First-principles data

MACE-MPA-0 (machine-learned potential) predicts that ordered Al0.25Ga0.75P0.125As0.875 in Cm has a longitudinal sound velocity vl (polycrystalline) of 5.095 km s⁻¹, a transverse elastic wave velocity in the polycrystal of 2.786 km s⁻¹ and a Debye characteristic temperature from elastic data of 324.2 K.
PBEsol predicts that C in Fd-3m has a longitudinal sound velocity vl (polycrystalline) of 18.03 km s⁻¹, a transverse elastic wave velocity in the polycrystal of 12.19 km s⁻¹ and a Debye characteristic temperature from elastic data of 2231 K. Measurements on it find a longitudinal speed of sound of 18.15 km/s (295 K, Voigt-Reuss-Hill average of measured elastic constants), a transverse speed of sound of 12300 m/s (diamond) and a Debye temperature of 2230 K (compiled low-temperature limit).
PBE predicts that ordered MgZnSi0.5Ge0.5O4 in Imm2 has a longitudinal sound velocity vl (polycrystalline) of 7.712 km s⁻¹, a transverse elastic wave velocity in the polycrystal of 4.214 km s⁻¹ and a Debye characteristic temperature from elastic data of 644.6 K.
PET-MAD-S 1.6 (machine-learned potential) predicts that ordered InAs0.5P0.25Sb0.25 in P-42m has a longitudinal sound velocity vl (polycrystalline) of 3.982 km s⁻¹, a transverse elastic wave velocity in the polycrystal of 2.093 km s⁻¹ and a Debye characteristic temperature from elastic data of 226.2 K.
PBEsol predicts that Si4Ge3C in P-43m has a longitudinal sound velocity vl (polycrystalline) of 6.853 km s⁻¹, a transverse elastic wave velocity in the polycrystal of 4.041 km s⁻¹ and a Debye characteristic temperature from elastic data of 509.4 K.
PBEsol predicts that Sr3CaSe4 in Pm-3m has a longitudinal sound velocity vl (polycrystalline) of 4.424 km s⁻¹, a transverse elastic wave velocity in the polycrystal of 2.605 km s⁻¹ and a Debye characteristic temperature from elastic data of 280.3 K.
PET-OMat-S (machine-learned potential) gives B2 ScRu in Pm-3m a longitudinal sound velocity vl (polycrystalline) of 5.176 km s⁻¹, a transverse elastic wave velocity in the polycrystal of 2.463 km s⁻¹ and a Debye characteristic temperature from elastic data of 323.7 K.
GFN1-xTB (tight binding) predicts that ordered Ge0.7Sn0.1Si0.2 in Imm2 has a longitudinal sound velocity vl (polycrystalline) of 5.028 km s⁻¹, a transverse elastic wave velocity in the polycrystal of 2.718 km s⁻¹ and a Debye characteristic temperature from elastic data of 311.0 K.
LDA gives L10 AgPd a longitudinal sound velocity vl (polycrystalline) of 4.565 km s⁻¹, a transverse elastic wave velocity in the polycrystal of 2.094 km s⁻¹ and a Debye characteristic temperature from elastic data of 284.5 K.
PET-MAD-S 1.6 (machine-learned potential) gives Sn3Si4Ge in Cm a longitudinal sound velocity vl (polycrystalline) of 4.845 km s⁻¹, a transverse elastic wave velocity in the polycrystal of 2.713 km s⁻¹ and a Debye characteristic temperature from elastic data of 304.6 K.
vdW-DF-cx gives Cs3RbCl4 in Im-3m a longitudinal sound velocity vl (polycrystalline) of 3.201 km s⁻¹, a transverse elastic wave velocity in the polycrystal of 1.830 km s⁻¹ and a Debye characteristic temperature from elastic data of 191.1 K.
PBE predicts that ordered Ge0.25Sn0.25Si0.5O2 in Immm has a longitudinal sound velocity vl (polycrystalline) of 8.613 km s⁻¹, a transverse elastic wave velocity in the polycrystal of 4.949 km s⁻¹ and a Debye characteristic temperature from elastic data of 771.0 K.
LDA gives rock salt YN a longitudinal sound velocity vl (polycrystalline) of 7.748 km s⁻¹, a transverse elastic wave velocity in the polycrystal of 4.721 km s⁻¹ and a Debye characteristic temperature from elastic data of 643.4 K.
PET-OMAD-S (machine-learned potential) predicts that Ga7As2P2Sb3 in P1 has a longitudinal sound velocity vl (polycrystalline) of 4.519 km s⁻¹, a transverse elastic wave velocity in the polycrystal of 2.591 km s⁻¹ and a Debye characteristic temperature from elastic data of 296.6 K.
PET-OMAD-S (machine-learned potential) predicts that Ge3As4 in P-43m has a longitudinal sound velocity vl (polycrystalline) of 3.715 km s⁻¹, a transverse elastic wave velocity in the polycrystal of 2.040 km s⁻¹ and a Debye characteristic temperature from elastic data of 239.3 K.
MACE-MPA-0 (machine-learned potential) gives BeCoNiGe in F-43m a longitudinal sound velocity vl (polycrystalline) of 6.017 km s⁻¹, a transverse elastic wave velocity in the polycrystal of 2.880 km s⁻¹ and a Debye characteristic temperature from elastic data of 440.8 K.